First-principles data

## Ti2Rh (I4/mmm), V substituting for Ti, 1 in 18
r²SCAN results
N(E) within ~0.4 eV of EF: 0.552 states/eV per atom

## AuCuSn₂ (P3m1)
r2SCAN+SOC results
N(E) within ~0.4 eV of EF: 0.329 states/eV per atom

## BaAu₂Ga₂ (I4/mmm), neutral interstitial H, 25-atom cell
HSE06 results
N(E) within ~0.4 eV of EF: 0.412 states/eV per atom

## Y3Al4Ge2 (P31m), As substituting for Ge, 1 in 6
r²SCAN results
N(E) within ~0.4 eV of EF: 0.396 states/eV per atom

## Zr₃AlC₂ MAX phase (P6₃/mmc)
HSE06 results
N(E) within ~0.4 eV of EF: 0.226 states/eV per atom

## SrAu₂In (P6₃/mmc), neutral interstitial H, 32-atom cell
BEEF-vdW results
N(E) within ~0.4 eV of EF: 0.449 states/eV per atom

## Zr₄O (Pm-3m), neutral vacancy on the Zr sublattice (12-fold site), 40-atom cell
PBEsol results
N(E) within ~0.4 eV of EF: 0.875 states/eV per atom

## GeSi₁₂C₃ (Cm), B at the C position (site 1 of 3), 1 in 6
HSE06 results
N(E) within ~0.4 eV of EF: 0.061 states/eV per atom

## VCr₂Co₅ (I4/mmm)
r²SCAN results
N(E) within ~0.4 eV of EF: 1.146 states/eV per atom

## Heusler TiCo2Al (Fm-3m), Ta substituting for Co, 25% Ta
LDA (VWN) results
N(E) within ~0.4 eV of EF: 0.940 states/eV per atom
total magnetization of the cell: 0.000 μ_B
maximum local spin moment: 0.000 μ_B

## Ti3Mo2Ni (P4/mmm)
LDA results
N(E) within ~0.4 eV of EF: 1.105 states/eV per atom

## Ni2In2Bi (P3m1), Si substituting for Bi, 1 in 6
PBEsol results
N(E) within ~0.4 eV of EF: 0.460 states/eV per atom

## La₂Lu₄IrTe₂ (Amm2)
PBEsol results
N(E) within ~0.4 eV of EF: 0.842 states/eV per atom
highest Γ-point phonon frequency of the simulation cell: 150.4 cm^-1

## In5GaTe4Se2 (P3m1), Pb substituting for In (site 4 of 5), 1 in 15
mBEEF results
N(E) within ~0.4 eV of EF: 0.406 states/eV per atom

## L12 Ni₃Fe (Pm-3m)
BEEF-vdW results
N(E) within ~0.4 eV of EF: 0.865 states/eV per atom
near-EF spin polarization: -63.48 %
maximum local spin moment: 2.855 μ_B
expt.: ordered moment 2.75 μB (for Fe, neutron diffraction)

## HfTa₅C₆ (P-3m1)
PBEsol results
N(E) within ~0.4 eV of EF: 0.297 states/eV per atom